ZnZr3 (Pmmm, no. 47) was studied in hybrid DFT (HSE06), where its B_0 equals 85 GPa. Within r2SCAN+SOC, AuCu3Zn4 (P4/mmm, no. 123) (on the lattice of Pt3AuZn4) is found to have a density of states within about 0.2 eV of the Fermi energy of 0.271 states/eV per atom. Within SevenNet-0 (machine-learned potential), CaCuFTe (P4/nmm, no. 129) is found to have an elastic stiffness coefficient c11 of 92.28 GPa, an elastic stiffness coefficient c12 of 33.58 GPa, an elastic stiffness coefficient c13 of 42.42 GPa, an elastic stiffness coefficient c33 of 79.27 GPa and an elastic stiffness coefficient c44 of -30.15 GPa. CdPb4STe4 (R3m, no. 160) (+3.6% shear strain between [11-20] and [1-100]) was studied in PET-OMat-S (machine-learned potential), where its wavenumber of the lowest-lying optical phonon at the Brillouin zone centre (negative if imaginary) equals 18.01 1/cm. Within DFT (r2SCAN), CdFrLiSeTe (C2221, no. 20) is found to have an electron effective mass m* of 0.19 m0. CuRb5Sb2 (R-3m, no. 166) (on the lattice of K5CuSb2) was studied in DFT (r2SCAN), where its average nearest-neighbor distance equals 3.142 angstrom and its average distance from the Rb site to its first coordination shell equals 3.810 angstrom. Within hybrid DFT (HSE06), Mo3Ru (P2/m) is found to have a density of states within about 0.2 eV of the Fermi energy of 0.694 states/eV per atom and an average electron speed at the Fermi level of 5.496 10⁵ m/s. AsBiSb2Y4 (Cmmm, no. 65) (-3.6% biaxial strain in the (001) plane, other dimensions held) was studied in DFT-PBEsol (remark: without LO-TO splitting), where its top zone-centre optical mode equals 226 1/cm. Within optB88-vdW, Cs2SrZn2S4 (C2/m) is found to have an electron effective mass m* of 0.28 m0. Within rVV10, S2Se4Sn2W (P3m1, no. 156) is found to have an elastic stiffness coefficient c33 of 39.44 GPa, an elastic stiffness coefficient c44 of 9.91 GPa and a Poisson's ratio ν_H in the Hill approximation of 0.274. Within r2SCAN+rVV10, CaO6SnY2 (R3, no. 146) (+3% biaxial strain in the (10-10) plane) is found to have an average volume per atom of 14 Å^3/atom. Within DFT-PBEsol, Mg8Cu2AlZn (P422) is found to have a wavenumber of the lowest-lying optical phonon at the Brillouin zone centre (negative if imaginary) of 99.96 1/cm. Mg2AuNi (P4/mmm) was studied in DFT-PBEsol, where its ρ × λ (directional average) equals 8.282 10⁻¹⁶ Ω m², its in-plane ρλ product equals 8.093 10⁻¹⁶ Ω m², its c-axis resistivity–mean free path product equals 8.687 10⁻¹⁶ Ω m², its Poisson's ratio ν_H in the Hill approximation equals 0.362, its longitudinal sound velocity v_l (polycrystalline) equals 4.038 km s⁻¹ and its transverse wave speed c_T in a polycrystalline solid equals 1.878 km s⁻¹. AuInSn (P4/nmm, no. 129) was studied in DFT (r2SCAN), where its density of states within about 0.2 eV of the Fermi energy equals 0.351 states/eV per atom, its Drude ħω_p (rms average over x, y and z) equals 7.688 eV, its free-carrier plasma energy in the ab plane equals 8.251 eV, its Drude ħω_p (c-axis component) equals 6.416 eV, its ρ × λ (directional average) equals 10.78 10⁻¹⁶ Ω m² and its in-plane ρλ product equals 9.707 10⁻¹⁶ Ω m². Sc3Sb2 (R-3m) (on the lattice of Sc3Bi2) was studied in DFT (r2SCAN) (remark: without LO-TO splitting), where its top zone-centre optical mode equals 268 1/cm. Br2Ca3ClSb (P4/mmm, no. 123) was studied in DFT-PBEsol, where its longitudinal sound velocity v_l (polycrystalline) equals 4.286 km s⁻¹, its transverse wave speed c_T in a polycrystalline solid equals 2.512 km s⁻¹ and its Debye temperature Θ_D from the average sound velocity equals 265.1 K. Within TPSS, AgAuLaPd (Pmmm, no. 47) (on the lattice of LaRhPdAu) is found to have a calculated E_g of 0.0 eV. Within DFT-PBEsol, Mg4S3Se3Zn2 (P3m1, no. 156) is found to have a Debye temperature Θ_D from the average sound velocity of 277.5 K. AgCu2Pd3 (P-3m1, no. 164) was studied in hybrid DFT (HSE06), where its formation energy per atom equals -0.1 eV atom⁻¹. Within DFT (r2SCAN), AlInN2 (P3m1, no. 156) (+1.6% uniaxial strain along [1-100]) is found to have a length of lattice vector a of 3.344 angstrom, a length of lattice vector c of 5.440 angstrom, a crystal density of 5.409 g/cm3, an average nearest-neighbor distance of 1.953 angstrom, a shortest Al–X distance (X in the first shell) of 1.860 angstrom and a longest Al bond length in the first coordination shell of 2.008 angstrom. TiRhAl2 (P4/mmm) (on the lattice of TiAgAl2) was studied in DFT (r2SCAN), where its calculated E_g equals 0.0 eV. ClH2HgN (Pmma, no. 51) (+1% uniaxial strain along [010], other dimensions held) was studied in r2SCAN+D3(BJ) (remark: without LO-TO splitting), where its top zone-centre optical mode equals 3369 1/cm. Within DFT-PBEsol, CdHg3S2Te2 (R3m, no. 160) is found to have an elastic stiffness coefficient c44 of 11.67 GPa, a Poisson's ratio ν_H in the Hill approximation of 0.367, a longitudinal sound velocity v_l (polycrystalline) of 3.022 km s⁻¹, a transverse wave speed c_T in a polycrystalline solid of 1.386 km s⁻¹ and a Debye temperature Θ_D from the average sound velocity of 150.2 K. GaOPS3 (P1, no. 1) (+1.2% uniaxial strain along [001]) was studied in DFT (r2SCAN), where its ε(0) equals 7. Within SevenNet-0 (machine-learned potential), F6LiTe (Fm-3m, no. 225) is found to have a longitudinal sound velocity v_l (polycrystalline) of 4.293 km s⁻¹, a transverse wave speed c_T in a polycrystalline solid of 2.366 km s⁻¹ and a Debye temperature Θ_D from the average sound velocity of 307.5 K. Within DFT (r2SCAN), AlGaIn2P4 (P-4m2, no. 115) (remark: without LO-TO splitting) is found to have a top zone-centre optical mode of 430 1/cm. Within DFT-PBEsol, Al3PdZr2 (R-3m, no. 166) (+3% uniaxial strain along [1-100], other dimensions held) is found to have a density of states within about 0.2 eV of the Fermi energy of 1.000 states/eV per atom, a strain energy per atom of 10.68 meV atom⁻¹ and a uniaxial stress (+ tensile, − compressive) of 6.490 GPa. Within SG4, Ti3InN (Pm-3m) (+4.5% uniaxial strain along [001]) is found to have a uniaxial stress (+ tensile, − compressive) of 3.290 GPa. Within hybrid DFT (HSE06), BaNOY (P4/mmm, no. 123) is found to have an average volume per atom of 18 Å^3/atom. Within DFT (r2SCAN), NaSScSe (R3m, no. 160) is found to have a crystal density of 3.099 g/cm3, an average nearest-neighbor distance of 2.646 angstrom, a length of lattice vector a of 3.873 angstrom, a length of lattice vector c of 22.15 angstrom and an average Na-site bond length (4 nearest neighbors) of 2.823 angstrom. Fe3Ge (Fm-3m) was studied in r2SCAN+rVV10, where its magnetization M equals 1.8 μ_B/atom. As measured, Fe3Ge (Fm-3m) has a saturation moment per atom of 1.323 μB (saturation magnetisation). As2BaLi4 (R-3m, no. 166) was studied in DFT-PBEsol, where its wavenumber of the lowest-lying optical phonon at the Brillouin zone centre (negative if imaginary) equals 77.27 1/cm.